Task: estimate the HSE06 hybrid DFT result for Al₁₂Ru(001) surface (Im-3) (7.5 Å film).
Answer: electronic density of states near the Fermi level (within about 0.2 eV) 0.327 states/eV per atom

Task: estimate the DFT (PBEsol) result for HfTaNb2Ni4Si8 (I4mm).
Answer: mean atomic volume 14 A^3/atom

Task: estimate the HSE06 hybrid DFT result for C₂InSbV₄ (P-6m2).
Answer: electronic density of states near the Fermi level (within about 0.2 eV) 0.439 states/eV per atom

Q: What does DFT (PBEsol) give for CoGa₃Y₄ (Pmm2)?
A: The electronic density of states near the Fermi level (within about 0.4 eV) is 0.961 states/eV per atom.

Q: What does optB88-vdW give for a phosphorus substitutional on sulfur (next to 5 Cd and 1 Sn) in Cd₃S₄Sn (P4/mmm) (1 in 16) (remark: doubtful)?
A: The electronic density of states near the Fermi level (within about 0.4 eV) is 0.160 states/eV per atom.

Q: What does HSE12 give for an aluminum substitutional on silicon (3-fold site) in FeSc₂Si₂ (C2/m) (1 in 12)?
A: The electronic density of states near the Fermi level (within about 0.4 eV) is 0.246 states/eV per atom.

Task: estimate the HISS result for an atomically thin sheet of CdClI (P2₁/m) (1 layer).
Answer: calculated minimum direct energy gap 4.419 eV

Task: estimate the SOGGA result for a neutral aluminum vacancy (site 1 of 4) in Al₇As₄Sb₃ (Imm2) (28-atom cell) (remark: doubtful).
Answer: total spin magnetic moment of the cell 0.214 Bohr magnetons and largest single-site spin moment (m_max) 0.028 Bohr magnetons

Q: What does HSE06 hybrid DFT give for L-FMg₂N(110) surface (4.4 Å film)?
A: The calculated band gap E_g is 1.1 eV.

Task: estimate the r2SCAN meta-GGA result for a (10-10)-oriented film of B₆Nb₂Y (about 14 Å thick ({11-20} on the underlying hexagonal axes), with V for the outermost Nb) (remark: doubtful: this method may have relaxed the cell to another structure than the given one).
Answer: electronic density of states near the Fermi level (within about 0.2 eV) 0.202 states/eV per atom

Task: estimate the r2SCAN meta-GGA result for Na substituting for Zn in ZnO2 (Pa-3) (1 in 16).
Answer: calculated widest gap in the density of states around E_F 2.993 eV and calculated E_gap (HOMO-LUMO) 0.000 eV
In the lab, ZnO2 (Pa-3) shows a band gap of 4.6 eV (nanostructure, optical absorption).

Q: What does HSE06 hybrid DFT give for Ba₂GeN₄Si (I-4)?
A: The median energy of optical transitions is 8.445 eV and the BaSiN₂–BaGeN₂ mixing energy (I-42d endmembers as reference) is 10.32 meV per atom.

Q: What does HISS give for the (10-10) surface of V2GaC (P63/mmc) (5.0 Å film) (remark: doubtful: it includes the strain energy of another functional's geometry)?
A: The E_surf is 3.0 J/m².

Task: estimate the TASK result for Al₂In₃Sb₅ (R3m).
Answer: calculated widest gap in the density of states around E_F 1.076 eV and calculated E_gap (HOMO-LUMO) 1.076 eV

Task: estimate the r2SCAN meta-GGA result for FLuS(11-20) surface (R-3m) (7.8 Å film).
Answer: valence band maximum below the vacuum level 5.8 eV

Q: What does HSE06 hybrid DFT give for the (10-10) surface of Y3Pt2AuZn3 (P-62m) (6.3 Å film)?
A: The electron work function is 3.2 eV.

Task: estimate the r2SCAN meta-GGA result for a gallium substitutional on arsenic in AsCaNi₂Si (I4mm) (1 in 5).
Answer: substitutional energy 0.8 eV

Task: estimate the DFT (PBEsol) result for Ge₂PdPt₂SiTi₃ (Amm2).
Answer: Ti₃Pd₃Ge₂Si–Ti₃Pt₃Ge₂Si mixing energy (P-62m endmembers as reference) -5.190 meV per atom

Q: What does EAM (force field) give for Ag(311) surface (Fm-3m) (7.3 Å film)?
A: The E_surf is 0.8 J/m².
Experimentally, Ag (Fm-3m) has a mean surface energy of 1.14 J/m² (crystal-vapour).

Task: estimate the optB86b-vdW result for KLaMnO₅Y (Imm2).
Answer: electronic density of states near the Fermi level (within about 0.4 eV) 0.183 states/eV per atom, degree of spin polarisation around E_F 90.21 % and largest single-site spin moment (m_max) 3.579 Bohr magnetons

Q: What does r2SCAN meta-GGA give for Ag₂GeSTe₂(010) surface (Cmc2₁) (7.3 Å film)?
A: The conduction band minimum below the vacuum level is 4.6 eV.

Task: estimate the HSE06 hybrid DFT result for Zr4TaC4 (I4/m) (remark: doubtful: it includes the strain energy of another functional's geometry).
Answer: ΔE_f -0.9 eV/atom

Task: estimate the r2SCAN meta-GGA result for a neutral selenium vacancy in LaSSeY (R3m) (28-atom cell).
Answer: average outward movement of the atoms coordinating the defect site -0.019 Å and maximum host-atom displacement 0.027 Å

Task: estimate the DFT-LDA result for a (110)-oriented film of B₂Ru (about 7 Å thick, with C for the outermost B).
Answer: calculated band gap E_g 0.0 eV

Task: estimate the r²SCAN+D3(BJ)-ATM result for a neutral O interstitial in VAl4O7 (Cmcm) (24-atom cell).
Answer: calculated E_gap (HOMO-LUMO) 0.360 eV

Q: What does DFT-LDA give for a cobalt substitutional on germanium in Ge₃Y₅ (P6₃/mcm) (16.7% Co)?
A: The electronic density of states near the Fermi level (within about 0.4 eV) is 0.801 states/eV per atom.

Task: estimate the DFT-LDA result for AgY₃Zn₂(101) surface (P4/mmm) (6.7 Å film).
Answer: electron work function 2.8 eV

Q: What does DFT (PBEsol) give for AgTe₈V₄ (I-4m2)?
A: The lattice parameter a is 7.690 Å and the lattice parameter c is 10.91 Å.

Task: estimate the DFT (PBEsol) result for C₂UV(100) surface (Pnma) (11.0 Å film) (remark: doubtful: differences from other cells or methods may come from unequal k-meshes, smearings or other settings).
Answer: largest single-site spin moment (m_max) 1.317 Bohr magnetons

Task: estimate the r2SCAN meta-GGA result for C substituting for N (site 2 of 3) in Hf3Zr4N7 (R3) (1 in 14).
Answer: substitutional energy 1.3 eV

Task: estimate the DFT (PBEsol) result for a neutral aluminum vacancy (next to 8 Cu) in Al₂Cu₈NiRu (P3m1) (36-atom cell, from the pure elements) (remark: doubtful).
Answer: formation energy 1.5 eV

Q: What does DFT (PBEsol) give for a neutral tin vacancy in Au₂In₆Sn (P-3m1) (36-atom cell)?
A: The electronic density of states near the Fermi level (within about 0.4 eV) is 0.390 states/eV per atom.